Computed values

## zinc magnesium platinum antimonide (ZnMgPtSb) in F-43m
DFT (PBEsol) results
remark: doubtful: the cell is unstable against strain in DFT
elastic stiffness coefficient c11: 77.48 GPa
elastic stiffness coefficient c12: 111.2 GPa
elastic stiffness coefficient c44: -14.87 GPa

## Pd2P4S5O7 in P1
MACE-MPA-0 (machine-learned potential) results
Debye temperature ΘD from the average sound velocity: 311.5 K

## Ti-Al-Ag compound TiAlAg2 in Cmcm
r2SCAN meta-GGA results
DOS within ~0.4 eV of EF: 0.704 states/eV per atom
maximum zone-centre phonon frequency ω_max of the modelled cell: 286.6 cm⁻¹

## strontium orthoplumbate in P2_1/m
r2SCAN meta-GGA results
mass density: 5.650 g/cm³
nearest-neighbor distance averaged over all atoms: 2.170 Å
unit-cell edge length a: 6.309 Å
b lattice parameter: 6.313 Å
c-axis length: 6.937 Å
conventional-cell β: 108.2 degrees

## CdScAsSe in R3m
r2SCAN meta-GGA results
direction-averaged optical dielectric constant: 7.099
long-wavelength index of refraction (isotropic average): 2.664
double refraction (ne − no): 0.131

## SnPtS4 in P-3m1
rev-vdW-DF2 results
min. optical phonon freq. at Γ (imag. as negative): 30.81 cm⁻¹

## gadolinium scandium carbide (Gd3ScC) in Pm-3m
PBEsol+SOC results
magnetic moment: 4.57 μ_B/atom

## Mg-Cu-In compound MgCuIn in I4mm
r2SCAN meta-GGA results
remark: doubtful
average Fermi velocity: 9.985 10⁵ m/s

## Ta-W-Ru compound Ta2WRu in F-43m
r2SCAN meta-GGA results
mass density: 16.56 g/cm³
nearest-neighbor distance averaged over all atoms: 2.762 Å
unit-cell edge length a: 6.378 Å
mean distance between the ruthenium site and the 8 closest atoms: 2.762 Å

## Cr-Ni-Ag compound CrNi2Ag in P4/mmm
DFT (PBEsol) results
remark: without LO-TO splitting
highest-frequency Γ mode without LO–TO splitting: 306 cm⁻¹

## Be5STe4 in R3m, +2% biaxial strain in the (10-10) plane
HSE06 hybrid DFT results
computed smallest valence-to-conduction band gap at the same k-point: 2.537 eV
E_strain: 7.265 meV atom⁻¹
mean biaxial stress (tension positive): 2.732 GPa

## Cu-Sn compound Cu3Sn in Immm
r²SCAN+rVV10 results
volume: 13.8 Å^3/atom
measured: Cu3Sn (Cmcm): volume = 14.27 Å³/atom (293 K, diffraction)

## ordered Cs0.5K0.5HI2 in I422
SevenNet-0+D3(BJ) (machine-learned potential) results
min. optical phonon freq. at Γ (imag. as negative): -1010 cm⁻¹

## ordered AlSb0.6As0.4 in Cm, (001)-plane biaxial strain: +0.75%
DFT (PBEsol) results
min. optical phonon freq. at Γ (imag. as negative): 57.39 cm⁻¹

## Ta-W-Co-Ru compound TaWCoRu5 in Immm
OFR2 results
DOS within ~0.4 eV of EF: 0.976 states/eV per atom
E_mix (ref. Ta2CoRu5 and W2CoRu5, both I4/mmm): -2.762 meV atom⁻¹

## Ca2ZnAl3 in R-3m
DFT-LDA results
formation energy per atom: -0.37 eV per atom